- monoclinic cobalt diantimonide (P21/c), (001) biaxial strain, ε = +3%: PBEsol length of lattice vector a 6.632 Å, b lattice parameter 6.511 Å, unit cell dimension c 6.463 Å, ρ 8.219 g cm⁻³, average nearest-neighbour interatomic distance 2.519 Å, shortest Co nearest-neighbour distance 2.494 Å [experimental value: CoSb2 (P21/c): a = 6.508, b = 6.388, c = 6.543 Å (powder, on the paper's own axes); unstrained CoSb2 (P21/c): density = 8.34 g/cm³ (300 K)]
- HfMo2ReS8 (P3m1), -1.5% strain applied along the [0001] axis: PBE+D3(BJ) length of lattice vector a 3.258 Å, unit cell dimension c 23.42 Å, ρ 6.269 g cm⁻³, average nearest-neighbour interatomic distance 2.432 Å, shortest S nearest-neighbour distance 2.387 Å, first-shell S bond distance (max.) 2.503 Å
- In5As2Sb3 (R3m): PBE length of lattice vector a 4.574 Å, unit cell dimension c 55.86 Å, ρ 5.361 g cm⁻³, average nearest-neighbour interatomic distance 2.766 Å, shortest Sb nearest-neighbour distance 2.831 Å, first-shell Sb bond distance (max.) 2.885 Å
- FePt2Ni (P4/mmm), +2% strain applied along the [001] axis: PBEsol length of lattice vector a 3.786 Å, unit cell dimension c 3.702 Å, ρ 15.79 g cm⁻³, average nearest-neighbour interatomic distance 2.648 Å, shortest Ni nearest-neighbour distance 2.648 Å, first-shell Ni bond distance (max.) 2.677 Å [experimental value: unstrained FePt2Ni (ferronickelplatinum, P4/mmm): a = 3.871, c = 3.635 Å, density = 15.39 g/cm³ (calculated from X-ray cell)]
- Ga3AlN2P2 (P3m1), (11-20) biaxial strain, ε = -2%: PBEsol length of lattice vector a 3.465 Å, unit cell dimension c 11.42 Å, ρ 4.480 g cm⁻³, average nearest-neighbour interatomic distance 2.024 Å, shortest P nearest-neighbour distance 2.237 Å, first-shell P bond distance (max.) 2.313 Å
- titanium(IV) selenide (TiSe2), 2D sheet: PBEsol length of lattice vector a 3.460 Å, average nearest-neighbour interatomic distance 2.532 Å, thickness d from the bottommost to the topmost atom 3.112 Å, shortest Se nearest-neighbour distance 2.532 Å, first-shell Se bond distance (max.) 2.532 Å
- MnRuPt3Ni3 (P4mm), (001) biaxial strain, ε = +2%: PBE length of lattice vector a 3.913 Å, unit cell dimension c 7.165 Å, ρ 13.89 g cm⁻³, average nearest-neighbour interatomic distance 2.587 Å, shortest Ru nearest-neighbour distance 2.588 Å, first-shell Ru bond distance (max.) 2.809 Å
- Sn5GeSi4 (Imm2), (001) biaxial strain, ε = -1%: LDA length of lattice vector a 4.188 Å, b lattice parameter 20.81 Å, unit cell dimension c 6.023 Å, ρ 4.926 g cm⁻³, average nearest-neighbour interatomic distance 2.514 Å, shortest Sn nearest-neighbour distance 2.562 Å
- In2Cr2Ga2O9 (Pbam): PBE+U length of lattice vector a 7.212 Å, b lattice parameter 8.646 Å, unit cell dimension c 6.110 Å
- MnCoNi6 (P4/mmm): PBE length of lattice vector a 3.545 Å, unit cell dimension c 7.113 Å, ρ 8.660 g cm⁻³, average nearest-neighbour interatomic distance 2.487 Å, shortest Ni nearest-neighbour distance 2.481 Å, first-shell Ni bond distance (max.) 2.541 Å
- PTeAsSe2, sheet: PBE length of lattice vector a 3.783 Å, b lattice parameter 9.905 Å, average nearest-neighbour interatomic distance 2.509 Å, thickness d from the bottommost to the topmost atom 5.561 Å
- ZnAl6SiN8 (Pm), (010) biaxial strain, ε = +1.5%: PBE length of lattice vector a 5.099 Å, b lattice parameter 6.241 Å, unit cell dimension c 5.466 Å, ρ 3.507 g cm⁻³, average nearest-neighbour interatomic distance 1.856 Å, shortest Zn nearest-neighbour distance 2.055 Å